Compound; Symmetry; Case; Method; Remark; Volume per atom [A^3/atom]; measured
MgPb4S3Se2; I4mm; -; PET-OMat-S (machine-learned potential); -; 26.8; -
yttrium arsenate; I4_1/amd; -; SevenNet-0 (machine-learned potential); -; 11.2; volume 12.40 Å³/atom (diffraction)
ordered In0.6Al0.4P0.4Sb0.6; R3m; uniaxially strained by +2.4% along [1-100]; r2SCAN; -; 29.3; -
NiAs-type BeTe; P63/mmc; at 10 GPa; PBEsol; -; 16.8; -
CoFe6; R-3m; 1.5 GPa; PBEsol; -; 10.9; -
ReTa2; I4/mmm; -; HSE12; -; 16.7; -
ZnPt3V2; P4/mmm; biaxial ε∥ = +1.6%, (110) plane; r2SCAN; -; 14.3; -
K4Na2AsBi; P-6m2; -; sX-LDA; -; 33.9; -
NbTaPbO6; P-1; P-1 ordering, 67% unlike pairs; PBEsol; doubtful: it relaxed to a cell whose proportions differ from the given one's by over 8%; 14.7; -
ordered CuGa0.5Al0.5S2; I-4; -; PBEsol; -; 18.2; -
SiBr4; I-43m; -; HSE06+D3; doubtful: two programs disagree under rev-vdW-DF2; 43.5; SiBr4 (P21/c): volume 33.91 Å³/atom (147 K, diffraction)
ordered Ti0.5Zr0.5N; C2/m; -; PBEsol; -; 10.6; -
FeRuO3; R3c; -; GAM; doubtful: the cell isn't fully relaxed; 10.9; -
Mn3Co4Ga; Cmmm; -; PBEsol; -; 11.1; -
GdTe2; P4/nmm; -1% uniaxial strain along [001]; PBEsol; -; 28.2; -
Cu3PSe4; Pmn21; +3% uniaxial strain along [100]; r2SCAN; -; 20.6; unstrained Cu3PSe4 (Pmn21): volume 20.39 Å³/atom (diffraction)